Task: estimate the r2SCAN result for Ca2Cu5N3 (space group Pmmm).
Answer: average volume per atom 13.8 Å³/atom

As measured, MnSiO3 (P-1) has a volume of 11.60 Å³/atom (diffraction).
Q: What does r2SCAN+U give for pyroxmangite (MnSiO3) (space group P-1)?
A: The average volume per atom is 11.6 Å³/atom.